Computed values

Within PBEsol, Li₅AsCl₂ in R3̄m (under 6 GPa) is found to have a calculated minimum direct band gap of 0.380 eV.

Within rigid-ion Morse (force field), sphene (calcium titanium silicate) in C2/c (under biaxial strain of +1.5% in the (100) plane) is found to have an elastic strain energy of 5.125 meV per atom and an average of the two in-plane principal stresses (tension taken as positive) of 4.544 GPa.

Within vdW-DF2, L10 iron platinum (under 20 GPa) is found to have a DOS within ~0.2 eV of E_F of 0.580 states/eV per atom, an average electron speed at the Fermi level of 5.549 10⁵ m/s, a spin polarisation near the Fermi level of -36.09 % and a highest spin magnetic moment among all atomic sites of 2.831 μ_B. Experimentally, FePt (P4/mmm) has an ordered moment of 2.8 μB (for Fe, by neutron diffraction, on a bulk sample).

In2GeSiO7 in Cm was studied in PBEsol (remark: without LO-TO splitting), where its highest Γ-point phonon frequency equals 1060 cm-1.

Mo2S3Se in P3m1 (+3.6% uniaxial strain along [11-20], other dimensions held) was studied in PET-MAD-S 1.6+D3(BJ) (machine-learned potential), where its elastic strain energy equals 14.34 meV per atom and its tension-positive uniaxial stress equals 6.708 GPa.

Within PBEsol, YSc₂AlN₄ in I4̄m2 (under biaxial strain of -0.75% in the (001) plane) is found to have an elastic strain energy of 1.784 meV per atom and an average of the two in-plane principal stresses (tension taken as positive) of -3.194 GPa.

Within optB88-vdW, Hf₃Ti₂NbN₆ in Amm2 (uniaxially strained by +4.5% along [100]) is found to have a calculated electronic band gap of 0.00 eV.

Within PBE+D3(BJ), MoVS₂Se₂ in P3m1 (under biaxial strain of +3% in the (0001) plane) is found to have a mean atomic volume of 18.9 Å^3/atom.

Within vdW-DF-cx, In₂Ga₆Te₃Se₅ in P3m1 (under 2 GPa) is found to have an average electron effective mass of 0.06 m_e.

In₃Sc₂N₅ in R3̄m was studied in PBEsol, where its mean atomic volume equals 12.2 Å^3/atom.

A nanosheet of lead sulfide (PbS) was studied in TPSS, where its electron affinity equals 2.61 eV.

Within HSE06@PBE, Ca₃PbF₈ in Cmmm (under biaxial strain of +1.5% in the (001) plane) is found to have a calculated electronic band gap of 6.37 eV.